{"compound": "MnTe", "space_group": "P21/m", "method": "r²SCAN+rVV10", "atomic volume [Å³ per atom]": 29, "measured": "MnTe (P63/mmc): volume = 24.89 Å³/atom (diffraction)"}